DFT results

Crystal; Symmetry; Theory; Mean atomic volume [Å³ per atom]; measured
Sr9Sn3O2; P-3m1; r²SCAN; 30.6; -
CsCuSnS3; I-4m2; r2SCAN+rVV10; 25.5; -
zirconium(IV) nitride; I4132; r²SCAN; 13.6; Zr3N4 (I-43d): volume = 10.94 Å³/atom (diffraction)
Cs6ICl5; P4/mmm; r2SCAN+rVV10; 36.0; -
Al3RhS6; R3; rev-vdW-DF2; 17.1; -
trinickel silicide; I-4; r²SCAN; 10.9; -
Y5GaTe4; R-3m; r2SCAN+rVV10; 28.6; -
β-aluminum titanate; Cmcm; r²SCAN; 10.1; -
KWO3; Pm-3m; r2SCAN+rVV10; 12.0; -
MgBeF4; P3121; r2SCAN+rVV10; 12.3; -
ThCo2CAs; Cmcm; r²SCAN; 14.6; -
BC18O2F15; P-1; r2SCAN+rVV10; 11.8; volume = 12.77 Å³/atom (203 K, diffraction)